Formula; Symmetry; lab value; Functional; Computed VBM–CBM gap [eV]
GdBi11O12(CO3)(SO3)5; P1; -; hybrid DFT (HSE06); 3.77
Zn2SeS; P-4m2; -; DFT (r2SCAN); 2.16
I1 O5 Ta1; #6; -; DFT (r2SCAN); 1.27
O3 Te1; #167; band gap = 3.1 eV (reanalysis of a published diffuse reflectance spectrum); DD-r2SCANH with spin-orbit coupling; 3.74
chalcopyrite BeSnP2; -; -; DFT (r2SCAN); 1.22
Ge3 O8 Zn2; #212; -; hybrid DFT (HSE06); 4.60
In1 S2 Y1; #166; -; DD-r2SCANH with spin-orbit coupling; 1.79
tetragonal WSi2; #139; WSi2 (hexagonal, P6222): band gap = 0.4 eV (film, thermal gap from intrinsic region above 800 K, metastable phase, sheet resistivity vs temperature); DFT (r2SCAN); 0.00
C1 F16 Zn6; #217; -; DFT (r2SCAN); 5.14
Na1 Sc1 Te2; #166; band gap = 1.2 eV (powder, optical absorption); hybrid DFT (HSE06); 1.46
Be1 Cs2 I4; #62; -; r2SCAN+rVV10; 4.58
GaSi3Sb; Cc; -; HSE06 with spin-orbit coupling; 0.82